First-principles data

TaV2C2 [#63] by DFT-r2SCAN -> energy of formation -0.5 eV/atom
Sr3MnFeO7 [#107] by r2SCAN+U -> density 5.46 g/cm³, energy above competing phases 12 meV/atom, states at Fermi level 0.08 per eV per atom
NaYRh4B4 [#22] by DFT-r2SCAN -> energy of formation -0.6 eV/atom
KBe2H5 [P6mm] by DFT-r2SCAN -> energy of formation -0.2 eV/atom
Lu2NiGe3 [P6/mmm], compare: mixture by DFT (LDA) -> volume in LDA 17.54 Å³ per atom, formation energy in LDA -0.717 eV per atom
PbHfWO6 [#7] by DFT-HSE06 -> theoretical band gap 3.8 eV
TcMnAl2 [Fm-3m] by DFT-r2SCAN -> density 6.21 g/cm³, energy above competing phases -14 meV/atom, cohesive energy 4.58 eV/atom, states at Fermi level 0.28 per eV per atom
EuI2 [Pnma] by r2SCAN+rVV10 -> energy of formation -1.9 eV/atom; vs experiment: EuI2 (P21/c): formation enthalpy -574.6 kJ/mol, or -1.985 eV/atom (298 K, Knudsen effusion)